According to HSE06, SrSc2SnO6 (space group R32) has a computed band gap Eg of 2.8 eV.
At the HSE06@PBE level, ordered Mg₀.₅Zn₀.₅O (space group R3̄m) (under biaxial strain of -2% in the (0001) plane) shows a computed band gap Eg of 4.3 eV. In the lab, Mg0.5Zn0.5O (alloy, P63mc) shows a band gap of 4.5 eV (film).
According to revPBE, Lu2Ni3Si5 (space group Ibam) has a volume of 15 Å^3/atom.
At the GW (G0W0 from PBE) level, Ge5Si3 (space group P3m1) (-1.2% uniaxial strain along [0001]) (remark: doubtful: the step to a band edge, which was taken from another method's bands, may not hold here) shows a computed Eg^dir of 0.785 eV.
At the PBEsol level, Ni₂ZnSi (space group Fm3̄m) (in the Ni₂ZnGe lattice) shows a magnetic moment per atom of 0.0 μ_B/atom.
According to PBE+D3(BJ), ScNbPS₂ (space group R3m) (under biaxial strain of -0.5% in the (0001) plane) has a unit-cell parameter a of 3.486 angstrom, a lattice constant c of 26.29 angstrom, a crystallographic density Dx of 4.194 g cm⁻³, an average nearest-neighbor distance ⟨dNN⟩ of 2.481 angstrom, a distance from phosphorus to the closest atom in its first coordination shell of 2.520 angstrom and a largest P–ligand distance in the first coordination shell of 2.650 angstrom.
At the vdW-DF2 level, In2GaAlP4 (space group R3m) (+2.4% uniaxial strain along [11-20]) shows a hole effective mass (harmonic mean over directions) of 0.186 m_e.
According to PBE, bismuth ferrite (BiFeO₃) (space group R3c) (under biaxial strain of -0.5% in the (0001) plane) (remark: not the ground state; doubtful) has a volume of 12 Å^3/atom. When unstrained BiFeO3 (R3c) is measured, the volume is 12.46 Å³/atom (298 K, diffraction).
At the r2SCAN level, Pb2Si3C3Sn2 (space group R3m) shows a density of states within about 0.2 eV of the Fermi energy of 0.302 states/eV per atom.
At the PBE level, P3Sb (space group Pm) shows a density of states within about 0.2 eV of the Fermi energy of 0.193 states/eV per atom.
At the PBEsol level, hafnium monosulfide (HfS) (space group P6₃mc) (remark: doubtful: it includes the strain energy of another functional's geometry) shows a relative total energy (P6̄m2 phase taken as zero) of 577.4 meV/atom.
According to PBEsol, rutile germanium dioxide (-1.6% uniaxial deformation along [100]) has a hole effective mass (harmonic mean over directions) of 1.410 m_e, a strain energy of 1.425 meV/atom and a uniaxial tensile stress (negative in compression) of -2.764 GPa.